Simulation summary

Mg2Lu Laves phase; DFT-r2SCAN; average Bader volume of Lu: 25.5 Å^3; average Bader volume of Mg: 18.0 Å^3
FeHfSi [Pnma]; DFT-r2SCAN; magnitude of the Fe spin magnetic moment with spin-orbit coupling: 2.25 Bohr magnetons; total spin magnetization with SOC: 2.01 μB per formula unit
AgEuAs [P6_3/mmc]; DFT-r2SCAN; atomic volume: 23.7 Å^3/atom; vs experiment: volume 23.86 Å³/atom (diffraction)
PaLiPN [P4/nmm]; r²SCAN with spin–orbit coupling; magnitude of the valence-band spin splitting: 0.00 meV; α (VB spin splitting): 0.00 eV Å; spin splitting of the conduction band: 0.00 meV; spin-splitting parameter α of the conduction band: 0.00 eV Å
C10H13ClO2 [P2_1]; r²SCAN+rVV10; atomic volume: 9.0 Å^3/atom
FeLaBC [P4/nmm]; DFT-r2SCAN; d(log moment)/d(log volume): 0.88; bulk modulus of elasticity: 115 GPa
Ga2Ca4Ge5 [P2/m]; DFT-r2SCAN; electric field gradient (EFG) V_zz at gallium nuclei: 5.52 ×10²¹ V/m²; (V_xx − V_yy)/V_zz at the Ga site: 0.95; Ga NQCC (absolute value): 22.8 MHz; max. NQR freq. (Ga): 13.0 MHz
BaZnBe2B2O6F2 [P-3]; DFT-r2SCAN; hole eff. mass (ab plane): 1.9 mₑ